First-principles data

According to r²SCAN, IrTa8Si16N32 in Amm2 has a volume of 11 Å³/atom. At the r²SCAN level, Ba3O(TeO3)2 in C2/c shows a volume of 21 Å³/atom. According to r²SCAN, Al8SnO14 in C2/m has a volume of 10 Å³/atom. At the r²SCAN+rVV10 level, KHgAs in P63/mmc shows a volume of 29 Å³/atom. Experimentally, it has a volume of 29.24 Å³/atom (diffraction). At the r²SCAN level, NaGaH3 in P21/c shows a volume of 13 Å³/atom. According to r²SCANh, NaBi3Ge5O14(SO4) in P1 has a volume of 15 Å³/atom. According to r²SCAN, OsRh31Ge16 in Pm has a volume of 14 Å³/atom. At the r²SCAN level, Ir2Ga in Pm shows a volume of 14 Å³/atom.